Formula & Space group & Case & measured & Method & Remark & Result \\
\hline
hexagonal WO₃ & #191 & - & - & DFT (LDA) & - & G_VRH 118.1 GPa; Hill Young's modulus E_H 294.9 GPa; C11 402.7 GPa; C12 97.58 GPa; C13 37.06 GPa; C33 625.4 GPa \\
Rb2MoO4 & C2/m & +0.75% uniaxial strain along [100] & - & DFT-PBE & - & calculated band-gap energy 4.38 eV \\
C & - & 2D sheet, uniaxial strain of +0.75% in the sheet plane, transverse to the shortest primitive vector & - & AIREBO (force field) & - & strain energy E_s 1.316 meV per atom; uniaxial stress (tension positive) 2.279 N/m \\
ordered Cd₀.₇₅Zn₀.₂₅Se & #65 & - & - & DFT-PBEsol & - & ΔE_f -0.45 eV per atom \\
Ni₃Pt₃FeCo & #115 & - & - & MS2 & doubtful: it includes the strain energy of another functional's geometry & ΔE_f -0.18 eV per atom \\
ordered Sr₃Si₀.₅Ge₀.₅O & #51 & ε_biax = +0.8% in the (001) plane & - & SevenNet-0 (machine-learned potential) & - & strain energy E_s 0.726 meV per atom; average in-plane stress (σ_xx + σ_yy)/2 (tensile > 0) 0.547 GPa \\
PtSi & Fm-3m & at 12 GPa & - & DFT-PBE & - & electronic density of states near the Fermi level (within about 0.2 eV) 0.399 states/eV per atom; average electron speed at the Fermi level 9.811 10⁵ m/s; H − H(Pnma) 387.6 meV per atom \\
Co2GeSi & Pmma & - & - & DFT-PBE & - & net magnetic moment μ 0.27 μB per atom \\
montroydite (HgO) & Pnma & - & a = 6.612, b = 5.52, c = 3.521 Å (on the paper's own axes), density = 11.14 g/cm³ (293 K, red form) & r2SCAN+D3(BJ) & - & a-axis length 6.686 Å; b 5.492 Å; length of lattice vector c 3.534 Å; D_calc 11.09 g/cm3; mean distance to the closest neighbouring atom 2.057 Å; min. NN distance for Hg 2.057 Å \\
Co₅Ir & #65 & under uniaxial strain of -1% in the [100] direction & - & DFT-PBEsol & - & a-axis length 3.511 Å; b 10.56 Å; length of lattice vector c 3.564 Å; D_calc 12.24 g/cm3; mean distance to the closest neighbouring atom 2.449 Å; shortest Co–neighbor distance in the first coordination shell 2.420 Å \\
ordered TaAs₀.₅P₀.₅ & #187 & - & - & MACE-MPA-0 (machine-learned potential) & - & C44 149.5 GPa; ν_VRH 0.257; longitudinal sound speed in the polycrystalline material 5.353 km/s; polycrystalline transverse sound velocity 3.063 km/s; Debye temperature from elastic constants 399.6 K \\
TiVSi₂ & #65 & under uniaxial strain of +1.5% in the [001] direction & - & DFT-r2SCAN & - & longest Si bond length in the first coordination shell 2.877 Å; average transverse strain -0.571 % \\
ordered W₀.₂₅Mo₀.₇₅SSe & #6 & ε_biax = +2% in the (001) plane & - & SCAN & - & electron effective mass 0.61 m_0 \\
ScYO₃ & #194 & - & - & GW (G₀W₀@PBEsol) & - & calculated minimum direct band gap 5.393 eV \\
GeF₂ & #136 & - & - & DFT-HSE06 & - & calculated minimum direct band gap 4.186 eV \\
4H-ZnS & - & - & - & Stillinger-Weber (force field) & - & lowest zone-center optical phonon frequency (negative if imaginary) 56.92 cm^-1 \\
Al2Ge4O11 & P-1 & +0.5% uniaxial strain along [010] & - & rev-vdW-DF2 & - & directionally averaged hole effective mass (harmonic mean) 3.238 m_0; strain energy E_s 0.081 meV per atom; axial stress under uniaxial loading (tensile positive) 0.486 GPa \\
HfWC2 & Pmm2 & - & - & DFT-PBE & - & mean atomic volume 11.7 Å³/atom \\
Ga4Te2SeS & - & sheet, +1.2% biaxial strain in its plane & - & SCAN & doubtful & VBM depth below vacuum 5.68 eV \\
In4AlN5 & C2/m & +1% biaxial strain in the (001) plane & - & PBE+D3 & - & electron effective mass 0.10 m_0 \\
PdCoSi₂ & #4 & ε_biax = +2% in the (001) plane & - & DFT-PBEsol & - & electronic density of states near the Fermi level (within about 0.2 eV) 0.425 states/eV per atom; strain energy E_s 6.842 meV per atom; average in-plane stress (σ_xx + σ_yy)/2 (tensile > 0) 4.421 GPa \\
ordered Hf₀.₅Zr₀.₅GeSe₄ & #25 & under 7.5 GPa & - & DFT (LDA) & - & electronic density of states near the Fermi level (within about 0.4 eV) 0.396 states/eV per atom \\
CaNb2O6 & P42/mnm & -1.2% biaxial strain in the (001) plane & unstrained CaNb2O6 (Pbcn): volume = 12.41 Å³/atom (diffraction) & DFT-r2SCAN & - & mean atomic volume 12.4 Å³/atom \\
GaInNAs & #156 & under uniaxial strain of +3% in the [0001] direction, other dimensions fixed & - & DFT-PBE & - & electronic density of states near the Fermi level (within about 0.2 eV) 0.123 states/eV per atom \\
CoSbS & #198 & - & - & PW91 & - & lowest zone-center optical phonon frequency (negative if imaginary) 114.0 cm^-1 \\
zinc-blende InSb & - & - & volume = 33.98 Å³/atom (diffraction) & rev-vdW-DF2 & - & mean atomic volume 36.6 Å³/atom \\
Al₃NPAs & #156 & under uniaxial strain of -0.75% in the [0001] direction & - & DFT-PBE & - & mean atomic volume 17.9 Å³/atom \\
SbSBr & #62 & under biaxial strain of +2% in the (010) plane, other dimensions fixed & unstrained SbSBr (Pnma): band gap = 2.2 eV & PBE+D3(BJ) & - & calculated band-gap energy 1.69 eV \\
ordered YSc₀.₅In₁.₅N₃ & #5 & under uniaxial strain of +1.6% in the [001] direction & - & DFT-PBEsol & doubtful & directionally averaged hole effective mass (harmonic mean) 0.570 m_0 \\
WMoO₅ & #107 & under 3 GPa & - & PBE+SOC & - & electronic density of states near the Fermi level (within about 0.2 eV) 0.392 states/eV per atom \\
ordered W₀.₅Mo₀.₅STe & #8 & ε_biax = +1.5% in the (100) plane & - & DFT-r2SCAN & - & directionally averaged hole effective mass (harmonic mean) 1.130 m_0 \\
ordered W₀.₅Mo₀.₅Se₀.₅Te₁.₅ & #156 & - & - & rev-vdW-DF2 & - & mean atomic volume 24.1 Å³/atom \\